Compound, Symmetry, Case, Theory, Remark, Result, lab value
ScGe (scandium monogermanide), #63, (001) in-plane biaxial strain of +1.6%, DFT-HSE06, -, average DOS within approximately ±0.2 eV of the Fermi level 0.382 states/eV per atom; ⟨v_F⟩ 5.899 10⁵ m/s; total energy per atom referenced to zero strain 6.075 meV per atom; mean in-plane stress σ_∥ (positive = tensile) 3.079 GPa, -
Hf₂TiSe₃S₃, #1, -, rVV10, -, bulk elastic modulus 38 GPa, -
YScZn₂, #123, -, HSEsol, -, average volume per atom 20.2 A^3/atom, -
ordered In₀.₇₅Ga₀.₂₅P₀.₅Sb₀.₅, #8, at 3 gigapascals, MACE-MPA-0 (machine-learned potential), without LO-TO splitting, highest optical phonon frequency at Γ 330 1/cm, -
ZnGa2SiN4, Pmm2, -, DFT-PBEsol, -, computed band-gap energy 1.03 eV, -
Sc2TiTe4, Cmmm, -, PBEsol+DMFT, -, computed band-gap energy 0.00 eV, -
ZrS₂ (zirconium(IV) sulfide), #11, -, PET-OMAD-S (machine-learned potential), -, bulk elastic modulus 78 GPa, "ZrS2 (P-3m1): bulk modulus 32.7 GPa (powder, synchrotron XRD without pressure medium)"
ordered K₀.₅Na₀.₅TlCl₂, #10, -, DFT-r2SCAN, -, heat of formation -1.65 eV per atom, -
CsMgAgSe₂, #67, -, mBJ, -, electron effective mass 0.45 m₀, -
H5NCl2, Imm2, -, r2SCAN+D4, doubtful, hole effective mass (harmonic mean over directions) 4.013 m₀, -
KLiAgVTe₄, #82, -, DFT-PBEsol, -, second-order elastic constant C44 3.18 GPa; ν_VRH 0.397; polycrystalline longitudinal elastic wave velocity v_l 2.418 km s⁻¹; polycrystalline shear wave velocity 0.999 km s⁻¹; Debye temperature from elastic constants 106.9 K, -
ordered In₀.₆Ga₀.₄P₀.₄As₀.₆, #160, -, MACE-MPA-0 (machine-learned potential), -, lowest ω_opt(Γ) (< 0 if imaginary) 35.04 1/cm, -